Simulation summary

* tetragonal intermetallic Ag<sub>4</sub>Al in I4/m: r²SCAN incompressibility 108 GPa
* Pd3PtZn4 in I4/mmm, (100) surface: r²SCAN electron work function 4.57 eV
* orthorhombic TaVSi (tantalum vanadium silicide) in Pnma: r²SCAN crystallographic density D<sub>x</sub> 9.94 g cm⁻³, decomposition energy ΔE<sub>d</sub> (compound minus competing phases) -55 meV/atom, cohesive energy per atom 6.45 eV per atom, total DOS at the Fermi energy 0.36 per eV per atom
* hexagonal CN<sub>6</sub>NbTi<sub>6</sub> in P6<sub>3</sub>/mmc: r²SCAN incompressibility 297 GPa
* rhombohedral LaAgTi<sub>2</sub>O<sub>6</sub> (lanthanum silver titanium oxide) in R32, wavelength: 193: HSE06 real part of the complex refractive index at 193 nm from HSE06 bands 2.35, Δn at 193 nm (HSE06 bands) 0.021
* monoclinic gadolinium niobate: HSE06 calculated E<sub>g</sub> (direct) 5.38 eV; vs experimental value: optical gap = 4.93 eV (from a fit that allows for excitons, at an unstated temperature, by diffuse reflectance, on a powder)
* rhombohedral Na<sub>3</sub>F<sub>2</sub> (sodium fluoride) in R-3m: r²SCAN crystallographic density D<sub>x</sub> 2.18 g cm⁻³, decomposition energy ΔE<sub>d</sub> (compound minus competing phases) 69 meV/atom, cohesive energy per atom 3.29 eV per atom, total DOS at the Fermi energy 0.08 per eV per atom
* HfTiB4 in P6/mmm: r²SCAN, with independent particles extinction coefficient k of the film at 248 nm 1.80, 248 nm refractive index (RI) of the film 2.34